Crystal, Symmetry, Case, Theory, Remark, Result, measured
FeNi3, Pmmn, "(100)-oriented surface, 8.1-Å-thick slab", PBE, -, workfunction 5.02 eV, -
CuLiCl2, P3m1, "(11-20)-oriented surface, 3.9-Å-thick slab", PBE, -, VBM depth below vacuum 5.12 eV, -
SiGe7, R3, -, LAK, doubtful: it includes the strain energy of another functional's geometry, ΔHf 0.28 eV atom⁻¹, -
beta-silicon nitride, -, -, rev-vdW-DF2, -, calculated lowest direct bandgap 4.452 eV, "Si3N4 (cubic spinel, Fd-3m): band gap = 4.8 eV (powder, soft X-ray absorption and emission spectroscopy)"
lanarkite-type dilead molybdate, -, -, PBE, -, mean interatomic distance between molybdenum and its 4 nearest neighbouring atoms 1.783 Å, -
PtHfS4, P2/m, -, rev-vdW-DF2, doubtful: it includes the strain energy of another functional's geometry, ΔHf -1.11 eV atom⁻¹, -
VGeSi, F222, "(110)-oriented surface, 8.2-Å-thick slab", PBE, -, density of states N(E) averaged over approximately EF ± 0.2 eV 0.827 states/eV per atom, -
rutile-type tungsten dioxide, -, "(100)-oriented surface, 10.0-Å-thick slab", revPBE, doubtful: it includes the strain energy of another functional's geometry, γ_surf 1.41 J m-2, -
TaNbMo2S8, -, sheet, SevenNet-0 (machine-learned potential), -, enthalpy of mixing from the two-dimensional end members NbMoS4 and TaMoS4 of the same structure type -0.615 meV atom⁻¹, -
Al3In2P2As3, R3m, -, PBE+D3(BJ), -, calculated lowest direct bandgap 0.716 eV, -
NbTaHfC3, Imm2, "Nb_Hf⁰, 30-atom cell, chemical potentials of the pure elements", PBEsol, -, defect formation enthalpy ΔHf 0.85 eV, -
Ga2InP2Sb, P3m1, -, PBEsol, -, a 4.063 Å; c 10.28 Å, -
Zn3HgCd2Te6, P3m1, "Te_Zn⁰ (site 1 of 3), 36-atom cell, chemical potentials of the pure elements", PBEsol, doubtful, defect formation enthalpy ΔHf 2.40 eV, -
In2BP2As, I-4m2, -, PBE, -, density of states N(E) averaged over approximately EF ± 0.4 eV 0.092 states/eV per atom, -
AlGaAs2, Cm, -, rVV10, -, calculated band gap Eg 1.06 eV, -
Ga2ZrSc, Pmmm, "(110)-oriented surface, 4.8-Å-thick slab", PET-OMat-S (machine-learned potential), -, γ_surf 1.23 J m-2, -